{"formula": "BaSixGe1−xO3 (x = 0.125)", "sg": "P2_12_12_1, orthorhombic", "case": "random mixed crystal", "xc": "r2SCAN", "V/N [A^3/atom]": 16.9}
{"formula": "monoclinic Sr3Al2As4", "sg": "C2/c, monoclinic", "xc": "r²SCAN+rVV10", "V/N [A^3/atom]": 26.6}
{"formula": "orthorhombic VO(AsO4)", "sg": "Pnma, orthorhombic", "xc": "r2SCAN", "V/N [A^3/atom]": 13.0, "measured": "VO(AsO4) (P21/c): volume = 11.92 Å³/atom (298 K, diffraction)"}
{"formula": "tetragonal LaRu2As2", "sg": "I4/mmm, tetragonal", "xc": "r2SCAN", "V/N [A^3/atom]": 19.1}